Computed values

| Crystal | Space group | Theory | Remark | Result | measured |
|---|---|---|---|---|---|
| Li | Im-3m | DFT-LDA | - | elastic constant C44 11.38 GPa; Poisson's ratio (Hill average) 0.370 | C44 8.78 GPa (bcc, single crystal, 298 K), Poisson's ratio 0.36 (bcc, polycrystal, derived from measured elastic moduli) |
| ilmenite cadmium metastannate | No. 148 | PET-MAD-S 1.6 (machine-learned potential) | - | elastic constant C44 36.18 GPa; Poisson's ratio (Hill average) 0.353; longitudinal speed of sound in a polycrystal 5.535 km/s; transverse speed of sound in a polycrystal 2.641 km/s; elastic Debye temperature 376.1 K | CdSnO3 (perovskite structure, Pnma): longitudinal speed of sound 6.33 km/s (polycrystal), transverse speed of sound 3.38 km/s (polycrystal) |
| InTlBr6 | No. 148 | SevenNet-0 (machine-learned potential) | - | elastic constant C44 10.05 GPa; Poisson's ratio (Hill average) 0.118; longitudinal speed of sound in a polycrystal 1.755 km/s; transverse speed of sound in a polycrystal 1.155 km/s; elastic Debye temperature 116.4 K | - |
| ordered MnAl0.5In0.5 | No. 123 | SevenNet-0 (machine-learned potential) | - | elastic constant C44 51.68 GPa; Poisson's ratio (Hill average) 0.306; longitudinal speed of sound in a polycrystal 3.924 km/s; transverse speed of sound in a polycrystal 2.074 km/s; elastic Debye temperature 275.8 K | - |
| Hf4NbN4 | No. 87 | PET-OMAD-S (machine-learned potential) | - | elastic constant C44 119.3 GPa; Poisson's ratio (Hill average) 0.257; longitudinal speed of sound in a polycrystal 5.662 km/s; transverse speed of sound in a polycrystal 3.238 km/s; elastic Debye temperature 463.8 K | - |
| FeRhCu2 | No. 123 | PET-OMat-S (machine-learned potential) | - | elastic constant C44 92.22 GPa; Poisson's ratio (Hill average) 0.328 | - |
| Zr5MoCu2 | No. 139 | EAM (force field) | doubtful: it relaxed to a cell whose proportions differ from the given one's by over 8% | elastic constant C44 83.73 GPa; Poisson's ratio (Hill average) 0.370; longitudinal speed of sound in a polycrystal 4.851 km/s; transverse speed of sound in a polycrystal 2.205 km/s; elastic Debye temperature 279.7 K | - |
| Bi2GeN | P63/mmc | MACE-MPA-0 (machine-learned potential) | - | elastic constant C44 25.92 GPa; Poisson's ratio (Hill average) 0.394; longitudinal speed of sound in a polycrystal 3.294 km/s; transverse speed of sound in a polycrystal 1.376 km/s; elastic Debye temperature 165.2 K | - |
| In5Ga2As7 | No. 160 | r²SCAN | - | elastic constant C44 27.71 GPa; Poisson's ratio (Hill average) 0.278; Vickers hardness (empirical estimate) 4.696 GPa; longitudinal speed of sound in a polycrystal 4.303 km/s; transverse speed of sound in a polycrystal 2.385 km/s; elastic Debye temperature 264.1 K | - |
| HgSe (mercuric selenide) | No. 160 | PET-MAD-S 1.6 (machine-learned potential) | - | elastic constant C44 10.59 GPa; Poisson's ratio (Hill average) 0.374; longitudinal speed of sound in a polycrystal 2.850 km/s; transverse speed of sound in a polycrystal 1.277 km/s; elastic Debye temperature 138.3 K | HgSe (F-43m): Poisson's ratio 0.361 (isotropic average of measured elastic constants), Debye temperature 151 K |
| Sc5Sb3S | P63/mcm | PET-OMAD-S (machine-learned potential) | - | elastic constant C44 45.31 GPa; Poisson's ratio (Hill average) 0.236; longitudinal speed of sound in a polycrystal 5.160 km/s; transverse speed of sound in a polycrystal 3.031 km/s; elastic Debye temperature 365.0 K | - |
| PtNiGeSi | No. 99 | PET-OMat-S (machine-learned potential) | - | elastic constant C44 58.20 GPa; Poisson's ratio (Hill average) 0.362 | - |